First-principles data

DFT-HSE06 run on AlCa2Ba (Cmcm) finished: wavenumber of the lowest-lying optical phonon at the Brillouin zone centre (negative if imaginary) = 52.81 1/cm
DFT-r2SCAN run on RbAuF4 (rubidium tetrafluoroaurate) (P4/mmm) (remark: doubtful) finished: shortest bond length from Au to its first coordination sphere = 1.980 Å
PET-OMAD-S+D3(BJ) (machine-learned potential) run on NbTe4 (P4/mcc), +1.5% uniaxial strain along [001] finished: average volume per atom = 26.9 Å3/atom [lab value: unstrained NbTe4 (P4/mcc): volume 28.88 Å³/atom (diffraction)]
DFT-HSE06 run on Al2CoPt2MnTi2 (C222), ordered variant in P-4m2 finished: density of states within about 0.4 eV of the Fermi energy = 0.089 states/eV per atom, spin polarization near the Fermi level = 65.21 %, largest local magnetic moment (spin contribution) = 1.834 μ_B
DFT-PBEsol run on V2LaSi2C (P4/mmm) finished: average volume per atom = 15.1 Å3/atom
DFT-r2SCAN run on Sn2AuPt9 (P4/mmm), under biaxial strain of +2% in the (001) plane (remark: doubtful) finished: E_strain = 6.514 meV per atom
DFT-PBEsol run on Pb5Mg2S5Se2 (Cm) finished: E_onset (α = 10 μm⁻¹) = 1.932 eV, optical reflectance for 589 nm light = 45.45 %, real refractive index (589 nm) = 4.993, k at 589 nm = 0.836, real refractive index (193 nm) = 1.377, k at 193 nm = 1.644
OFR2 run on SrO4 (strontium superoxide) (C2/c) (remark: doubtful: it includes the strain energy of another functional's geometry) finished: E_f = -1.14 eV/atom
MGGAC run on C4H6N2S2Pb (Pmmn) finished: theoretical VBM–CBM gap = 3.81 eV
DFT-PBEsol run on Sc8Ru6CoRh (Cmmm), +3% uniaxial strain along [010] finished: density of states within about 0.4 eV of the Fermi energy = 0.795 states/eV per atom, E_strain = 9.108 meV per atom, axial stress under uniaxial loading (tensile positive) = 5.818 GPa
SG4 run on Pt5Mo3 (Pmm2) finished: density of states within about 0.2 eV of the Fermi energy = 0.892 states/eV per atom
DFT-r2SCAN run on PtCoMnMg (F-43m) finished: single-crystal elastic constant C12 = 93.10 GPa, single-crystal elastic constant C44 = 89.67 GPa, largest local magnetic moment (spin contribution) = 3.768 μ_B, ν_VRH = 0.283, vL (polycrystal) = 4.390 km s⁻¹, transverse sound velocity vt of the polycrystalline aggregate = 2.415 km s⁻¹